{"formula": "Ge2SSe", "sg": "Pmc21", "case": "nanosheet, 1 layer thick", "observed": "bulk Ge2SSe (alloy, Pnma): band gap = 1.38 eV (polarised absorption and photoreflectance)", "xc": "optB86b-vdW", "computed band gap [eV]": 1.39}